DFT results

formula, symmetry, system, method, remark, volume [Å³/atom], experimental value
ordered Hg0.125Mg0.875S0.75Se0.25, Cm, -, DFT-LDA, -, 23.5, -
ScIn2GaO6, R3, "ε_[11-20] = -2.4%, uniaxial", DFT-LDA, -, 11.3, -
MgCd2CuO4, Amm2, -, DFT (PBE), -, 13.9, -
epsilon-Ag3Sn, Pmmn, -, DFT (PBE), -, 19.6, volume 18.49 Å³/atom (diffraction)
CoNi2Si6, P-3m1, ε_biax = -3% in the (0001) plane, DFT (PBE), -, 12.5, -
ScInO3, R32, +1% biaxial strain in the (0001) plane, DFT (PBE), -, 12.9, -
palladium monogermanide, P2_13, -, DFT (PBE), -, 16.2, PdGe (Pnma): volume 15.75 Å³/atom (diffraction)
TiSnS4, P3m1, at p = 0.5 GPa, MACE-MPA-0+D3(BJ) (machine-learned potential), -, 20.4, -
ordered W0.6Mo0.4, Fmmm, ε_biax = +1% in the (001) plane, DFT (PBEsol), -, 15.8, -
Ga2AlBN4, P3m1, at p = 8 GPa, DFT (PBEsol), -, 9.5, -
titanium(II) oxide, Pm-3m, -, r2SCAN+rVV10, -, 11.1, TiO (Fm-3m): volume 9.89 Å³/atom (diffraction)
ScNaSn, F-43m, -, PET-MAD-S 1.6 (machine-learned potential), -, 25.6, -
Sr2ZrSnO6, P4/mbm, -, DFT (PBE), -, 14.0, -
TiPt3SSe7, P3m1, -, PBE+D3(BJ), -, 20.1, -
CrW2NbC4, Pmm2, -, DFT (PBE), -, 10.3, -
BiSbSe2Te, R3m, +1% uniaxial strain along [1-100], PBE+D3(BJ), -, 28.9, -
SnCdO2, P4mm, at p = 4 GPa, PBE+D3(BJ), -, 15.3, -
scandium sesquioxide, Pbcn, -, r2SCAN meta-GGA, -, 11.4, Sc2O3 (Ia-3): volume 11.92 Å³/atom (diffraction)
WMo2ReSe8, Pmm2, -, GFN1-xTB (tight binding), doubtful: it relaxed to a cell whose proportions differ from the given one's by over 8%, 19.3, -
PtNiGe, Pm, -, DFT (PBE), -, 14.4, -
ordered Ge0.875Si0.125, Amm2, -, PW91, -, 23.6, -
WPdSi, Pnma, ε_biax = +2% in the (001) plane, DFT (PBE), -, 15.1, -
ordered Hf0.4Zr0.6O2, R-3m, at p = 8 GPa, DFT (PBE), -, 10.7, -
Ti4V3N7, C2/m, "ε_[100] = +1%, uniaxial", DFT (PBEsol), -, 9.0, -
gallium monophosphide, -, ε_biax = +1.6% in the (001) plane, GFN1-xTB (tight binding), -, 22.9, unstrained GaP (F-43m): volume 20.24 Å³/atom (diffraction)
Sr2TiSnO6, P4/mmm, -, revPBE+U, -, 13.5, -
Mg2Zn3O5, R3m, at 1.5 GPa, DFT-LDA, -, 11.4, -
purple gold (AuAl2), -, "ε_[111] = -1%, uniaxial", LAK, -, 18.3, unstrained AuAl2 (Fm-3m): volume 18.00 Å³/atom (diffraction)
Ge3Si3N8, P-6, -2% biaxial strain in the (0001) plane, PET-OMat-S (machine-learned potential), -, 11.2, -
ordered CsPbCl1.5I1.5, P-4m2, -, DFT (PBE), -, 46.1, -
ordered Cd0.5Hg0.5Br2, C2/m, -, DFT-LDA, -, 27.0, -
ordered Sn0.5Ge0.5O2, P321, -, rigid-ion Morse (force field), -, 23.1, -